Calculated properties

At the WC level, WC-type MoN in P-6m2 shows an electronic DOS in a window of about ±0.2 eV centered on the Fermi energy of 0.534 states/eV per atom and a Fermi-surface average of v_F of 6.378 10⁵ m/s.
At the PBE level, orthorhombic PtRuW2 in Pmm2, orthorhombic shows an electronic DOS in a window of about ±0.2 eV centered on the Fermi energy of 0.787 states/eV per atom and a Fermi-surface average of v_F of 4.103 10⁵ m/s.
According to PBE, Ti2CSn MAX phase in P6_3/mmc, hexagonal has an electronic DOS in a window of about ±0.2 eV centered on the Fermi energy of 0.473 states/eV per atom.
According to r2SCAN, trigonal SnPdAuIn in P3m1, trigonal has an electronic DOS in a window of about ±0.2 eV centered on the Fermi energy of 0.483 states/eV per atom, a Fermi-surface average of v_F of 8.356 10⁵ m/s, a Hill shear modulus of 21.12 GPa, a polycrystalline Young's modulus (Hill) of 59.24 GPa, a C11 of 112.7 GPa and a C12 of 96.29 GPa.
At the PBEsol level, tetragonal ZrSiO in P4/nmm, tetragonal shows an electronic DOS in a window of about ±0.2 eV centered on the Fermi energy of 0.187 states/eV per atom, a Hill shear modulus of 120.9 GPa, a polycrystalline Young's modulus (Hill) of 298.3 GPa, a C11 of 337.4 GPa, a C12 of 114.7 GPa and a C13 of 86.42 GPa.
According to PW91, Nb3Ag in Pm-3m has an electronic DOS in a window of about ±0.2 eV centered on the Fermi energy of 1.271 states/eV per atom and a Fermi-surface average of v_F of 3.850 10⁵ m/s.
According to PBEsol, RhCuAl2 in P3m1 (on the lattice of AgCuAl2) (remark: doubtful) has an electronic DOS in a window of about ±0.2 eV centered on the Fermi energy of 0.520 states/eV per atom.
At the r2SCAN level, beta-AlLi in Fd-3m, cubic (under biaxial strain of +2% in the (001) plane) shows an electronic DOS in a window of about ±0.2 eV centered on the Fermi energy of 0.131 states/eV per atom, a free-carrier plasma energy averaged over all directions of 2.717 eV, a basal-plane Drude plasma energy ħω_p of 2.952 eV, a bare c-axis plasma frequency ω_p,c of 2.172 eV, a direction-averaged ρλ of 45.87 10⁻¹⁶ Ω m² and a ρλ perpendicular to the c-axis of 38.18 10⁻¹⁶ Ω m².
According to LDA (VWN), rock-salt YS in Fm-3m has an electronic DOS in a window of about ±0.2 eV centered on the Fermi energy of 0.439 states/eV per atom and a Fermi-surface average of v_F of 9.014 10⁵ m/s.
At the PBE+SOC level, rock-salt ScSb in Fm-3m (at 1.5 GPa) shows an electronic DOS in a window of about ±0.2 eV centered on the Fermi energy of 0.184 states/eV per atom and a Fermi-surface average of v_F of 6.926 10⁵ m/s.
At the PBEsol level, NaCl-type ZnTe shows an electronic DOS in a window of about ±0.2 eV centered on the Fermi energy of 0.487 states/eV per atom, a Fermi-surface average of v_F of 6.774 10⁵ m/s, a Hill shear modulus of 26.13 GPa, a polycrystalline Young's modulus (Hill) of 69.13 GPa, a relative energy vs. the sphalerite-type polymorph of 240.0 meV/atom and a Poisson's ratio (Voigt–Reuss–Hill average) of 0.323. Experiment gives ZnTe (F-43m) a shear modulus of 23.4 GPa, a Young's modulus of 61 GPa (literature aggregate value) and a Poisson's ratio of 0.3 (isotropic average of measured elastic constants).
At the PBE level, Ti2CAl MAX phase shows an electronic DOS in a window of about ±0.2 eV centered on the Fermi energy of 0.348 states/eV per atom.